Q: What does r2SCAN+SOC give for the (11-20) surface of FrCrSe2 [R-3m] (3.9 Å film)?
A: The largest local magnetic moment (spin contribution) is 3.254 Bohr magnetons and the maximum on-site orbital magnetic moment (absolute value) is 0.005 Bohr magnetons.

Task: estimate the DD-RSH-CAM result for Cu on the Ag site (Cu(Ag)) in SrAg2GeS4 [No. 23] (1/8 substitution).
Answer: calculated max. energy gap near E_F 2.021 eV and calculated E_LUMO − E_HOMO 2.021 eV
In the lab, undoped SrAg2GeS4 (tetragonal) shows a band gap of 1.73 eV.

Task: estimate the DFT-r2SCAN result for the (111) surface of Fe [Fm-3m] (9.8 Å film) (remark: doubtful).
Answer: largest local magnetic moment (spin contribution) 3.058 Bohr magnetons

Q: What does DFT-r2SCAN give for Ga5NP4 [No. 44]?
A: The cell parameter a is 3.726 angstrom, the lattice constant b is 18.71 angstrom, the c lattice constant is 5.225 angstrom, the mass density is 4.437 g/cm3, the mean nearest-neighbor separation is 2.204 angstrom and the mean nearest-neighbor distance d_NN(Ga) is 2.148 angstrom.

Task: estimate the DFT-r2SCAN result for Pt8PdAl2 [No. 2].
Answer: cell parameter a 3.918 angstrom, lattice constant b 6.265 angstrom and c lattice constant 7.272 angstrom

Task: estimate the DFT (LDA) result for Ti2Ir6B [No. 225].
Answer: DOS near E_F (about ±0.4 eV) 0.396 states/eV per atom

Task: estimate the MACE-MPA-0 (machine-learned potential) result for CdZn3S3Se [P1].
Answer: volume 22.6 A^3/atom

Task: estimate the MACE-MPA-0 (machine-learned potential) result for Ca2RuAlO6 [No. 225] (remark: not the ground state).
Answer: Hill-averaged Poisson ratio 0.302, polycrystalline P-wave velocity 7.721 km s⁻¹, transverse wave speed c_T in a polycrystalline solid 4.115 km s⁻¹ and Θ_D (elastic) 610.9 K

Q: What does DFT-r2SCAN give for UOS [No. 129]?
A: The volume is 16.7 A^3/atom.
Experiment gives it a volume of 16.48 Å³/atom (diffraction).

Task: estimate the HSEsol result for a (001) slab of NiTi [No. 62] (d_slab = 10.1 Å) (remark: doubtful: it includes the strain energy of another functional's geometry).
Answer: surface energy σ 2.44 J/m²

Task: estimate the DFT-r2SCAN result for a (10-10) slab of CuAuO2 [No. 194] (d_slab = 12.9 Å).
Answer: surface energy σ 0.73 J/m²

Q: What does DFT-HSE06 give for Au on the Si site (Au(Si)) in Co2HfSi2 [No. 139] (1/10 substitution) (remark: doubtful: it includes the strain energy of another functional's geometry)?
A: The substitution energy is 3.07 eV.